* thortveitite-type Mn2P2O7 (space group C2/m), (100) in-plane biaxial strain of -0.5%: AM05 V/N 11.3 Å³/atom [experimental value: unstrained Mn2P2O7 (C2/m): volume = 11.45 Å³/atom (diffraction)]
* TiWTaN3 (space group Cm): CHGNet 0.3.0 (machine-learned potential) V/N 10.4 Å³/atom
* PtIrGe2 (space group Pmn2_1), under an applied pressure of 6 GPa: DFT-r2SCAN V/N 15.4 Å³/atom
* Al3Co (space group Pm-3m), +2.4% axial strain in the [111] direction: EAM (force field) V/N 14.6 Å³/atom
* Nb4Ta2CN2 (space group C2), +1% axial strain in the [001] direction: DFT-PBE V/N 13.7 Å³/atom
* HgS (space group P6_3mc): vdW-DF-C09 V/N 25.9 Å³/atom [experimental value: HgS (F-43m): volume = 25.05 Å³/atom (diffraction)]
* high quartz (SiO2), -1.5% axial strain in the [1-100] direction: non-SCC DFTB (tight binding) V/N 12.9 Å³/atom [experimental value: unstrained SiO2 (P6222): volume = 13.23 Å³/atom (diffraction)]
* Cs2BaZrS4 (space group P-3m1), at 1 GPa: CHGNet 0.3.0 (machine-learned potential) V/N 30.5 Å³/atom